Computed values

When V12MnGe3 [Pmmm, no. 47] is calculated with r²SCAN, the volume is 13 Å³/atom.
We ran r2SCANh on BiIn8Ga16Al7O48 [C2, no. 5] and found that its volume is 11 Å³/atom.
We ran r2SCAN+rVV10 on NbNiTe5 [Cmcm, no. 63] and found that its volume is 27 Å³/atom.
When AgMgGaSe3 [I-42d] is calculated with r2SCAN+rVV10, the volume is 25 Å³/atom.
When Li2HfTeO6 [R3, no. 146] is calculated with HSE, the volume is 11 Å³/atom.
We ran r²SCAN on Zr2V2N3 [C2/m, no. 12] and found that its volume is 12 Å³/atom.
When corundum-type gallium oxide is calculated with PBE0, the volume is 10 Å³/atom. Measurements on Ga2O3 (C2/m) find a volume of 10.44 Å³/atom (273 K, diffraction).
When K2Ba2Te2O9 [P63/mmc] is calculated with r²SCAN, the volume is 18 Å³/atom.
We ran r²SCAN on NiRuGa2 [P4/mmm] and found that its volume is 13 Å³/atom.
When Y3Te2 [Pnma] is calculated with r2SCAN+rVV10, the volume is 28 Å³/atom.
When α-cadmium sulfate is calculated with r²SCAN, the volume is 12 Å³/atom. In the lab, it shows a volume of 12.12 Å³/atom (diffraction).
When AgZnAl [Amm2, no. 38] is calculated with r²SCAN, the volume is 16 Å³/atom.
We ran r²SCAN on V64AlSi31C32 [P-6m2, no. 187] and found that its volume is 11 Å³/atom.
When CaTe3O8 [C2/c, no. 15] is calculated with HSE, the volume is 14 Å³/atom. In experiments on it, the volume is 13.37 Å³/atom (diffraction).
We ran r2SCAN+rVV10 on BiScO3 [R3c] and found that its volume is 14 Å³/atom. Measurements on BiScO3 (C2) find a volume of 13.73 Å³/atom (diffraction).
When ordered BTe0.0625Se0.9375 [Cm, no. 8] is calculated with r2SCAN+D4, the volume is 17 Å³/atom.
When SrYPd2 [P4/mmm, no. 123] is calculated with r²SCAN, the volume is 24 Å³/atom.
We ran r2SCAN+rVV10 on silver triflate (AgCSO3F3) [R-3, no. 148] and found that its volume is 14 Å³/atom. Experiment gives it a volume of 14.78 Å³/atom (100 K, diffraction).
When NaFe2As2 [I4/mmm, no. 139] is calculated with r²SCAN, the volume is 19 Å³/atom.
When Zn2SnSiN4 [Pmn2_1, no. 31] is calculated with r²SCAN, the volume is 12 Å³/atom.
We ran HSE06+D3 on CsErCdTe3 [Cmcm] and found that its volume is 34 Å³/atom. Experimentally, it has a volume of 36.59 Å³/atom (293 K, diffraction).
When K4ZrS4 [P4_2/nmc, no. 137] is calculated with r2SCAN+rVV10, the volume is 31 Å³/atom.
When arsenopyrite-type FeAsTe is calculated with r²SCAN, the volume is 18 Å³/atom.
When tungsten digermanide (WGe2) [Pnma, no. 62] is calculated with revTPSS, the volume is 15 Å³/atom.
We ran HSEsol on InAl2N3 [Cmc2_1, no. 36] and found that its volume is 12 Å³/atom.
When La3VO6 [Cmc2_1, no. 36] is calculated with r2SCAN+U+rVV10, the volume is 16 Å³/atom.
We ran r²SCAN on Cu11In9 [P2/m, no. 10] and found that its volume is 17 Å³/atom.
When AgSbTe [C2/m, no. 12] is calculated with r2SCAN+rVV10, the volume is 28 Å³/atom.
When CaRhZn2 [Pnma] is calculated with r²SCAN, the volume is 19 Å³/atom.
We ran r²SCAN on Cu2ZnSiTeSe3 [Cm, no. 8] and found that its volume is 22 Å³/atom.
When Hf4BN2 [C2/m, no. 12] is calculated with r²SCAN, the volume is 14 Å³/atom.
We ran r²SCAN on La2NiGaSi2 [Pmm2, no. 25] and found that its volume is 22 Å³/atom.